First-principles data

r²SCAN+D3(BJ) run on NbWMoSe6 (Cm), sheet, 2 monolayers (remark: doubtful: the average over energy may be far from the value at the Fermi level itself, and can even change the other way) finished: density of electronic states g(E) within roughly 0.2 eV on either side of the Fermi level = 0.444 states/eV per atom
r²SCAN run on Ni2CuIn2 (P3m1), (11-20) surface, 4.2 Å film finished: density of electronic states g(E) within roughly 0.2 eV on either side of the Fermi level = 0.650 states/eV per atom
PBEsol run on In3Se (R-3m), (10-10) surface, 4.5 Å film finished: density of electronic states g(E) within roughly 0.2 eV on either side of the Fermi level = 0.267 states/eV per atom
PBEsol run on ScTiCo8Au2 (P-4m2) finished: density of electronic states g(E) within roughly 0.4 eV on either side of the Fermi level = 1.248 states/eV per atom, spin polarization P close to the Fermi level = -64.66 %, largest local magnetic moment (spin contribution) = 1.443 μB, excess enthalpy over a mechanical mixture of F-43m TiCo4Au and F-43m ScCo4Au = 1.259 meV per atom
HSE06 run on RbLiWO4(100) slab (I-4), 8.6 Å slab finished: VBM depth below vacuum = 8.0 eV
r²SCAN run on L12 TiPd3(311) slab (Pm-3m), 3.5 Å slab finished: calculated E_gap = 0.0 eV
SCAN+rVV10 run on TaIr (Pmma), Mo_Ir center (site 2 of 2), on 1 of 12 sublattice sites (remark: doubtful: the cell, or its vacuum, may be too small for this result) finished: density of electronic states g(E) within roughly 0.4 eV on either side of the Fermi level = 0.671 states/eV per atom
PBEsol run on ZrAg4, (001) film, approximately 14 Å thick, {110} in cubic notation, with gold replacing the outermost silver finished: calculated E_gap = 0.0 eV
HSE06 run on SnSi7Ge8 (Amm2), V_Si^× center (site 4 of 4), relative to the pure elements, supercell of 32 atoms (remark: doubtful: it includes the strain energy of another functional's geometry) finished: E_f = 2.9 eV
rVV10 run on Na2ZrCl6 (R-3), sheet, 3 monolayers finished: electron affinity (EA) = 4.5 eV
PBEsol run on Sr3V2O8 (C2) finished: minimum nearest-neighbour distance = 1.694 Å
PBEsol run on LaYAgCu(110) slab (P4mm), 5.0 Å slab finished: density of electronic states g(E) within roughly 0.2 eV on either side of the Fermi level = 1.340 states/eV per atom
SG4 run on Ti8In(001) slab (I4/mmm), 3.9 Å slab finished: density of electronic states g(E) within roughly 0.2 eV on either side of the Fermi level = 1.143 states/eV per atom
PBEsol+DMFT run on Heusler FeCo2Ge (Fm-3m), Pd_Co center, on 1 of 16 sublattice sites finished: maximum dynamically screened moment of a d shell in the paramagnetic state = 2.591 μB, largest instantaneous d-electron local moment = 2.771 μB
r²SCAN run on Cs2SrMnBr6(10-10) slab (P-3m1), 6.7 Å slab finished: largest local magnetic moment (spin contribution) = 4.618 μB
r²SCAN run on Au5SiSb (P4/mmm), Au_Si^× center, calculated in a cell of 28 atoms finished: density of electronic states g(E) within roughly 0.4 eV on either side of the Fermi level = 0.284 states/eV per atom
GW (G0W0@HSE06) run on cubic Ca2Sn, Si_Sn center, on 1 of 8 sublattice sites finished: calculated maximum gap around the Fermi energy = 0.975 eV, calculated ε(lowest unoccupied) − ε(highest occupied) = 0.975 eV [measured: undoped Ca2Sn (Pnma): band gap 0.9 eV (298 K)]
r²SCAN run on HfCo4As2 (P42/mnm), Sn_As center, on 1 of 8 sublattice sites finished: substitution energy = 1.7 eV
PET-OMAD-S (machine-learned potential) run on LaAg2SnGe (I4mm), (100) surface, 8.8 Å film finished: E_surf = 1.0 J m-2
PBEsol run on CoNi2Al4 (R-3m) finished: compression modulus = 153 GPa
r²SCAN+rVV10 run on P2Se (P21/m), I substituting for Se, 1 in 8 finished: substitution energy = 0.6 eV
HSE06 run on In2PSb (P21/m), (010) surface, 5.5 Å film (remark: doubtful: it includes the strain energy of another functional's geometry) finished: E_surf = 0.4 J m-2
MACE-MPA-0 (machine-learned potential) run on AlB2-type TbB2 finished: volume = 12 Å^3/atom [measured: volume 12.20 Å³/atom (diffraction)]
r²SCAN run on Cd2HgMg2S4Se (Imm2) finished: density of electronic states g(E) within roughly 0.4 eV on either side of the Fermi level = 0.123 states/eV per atom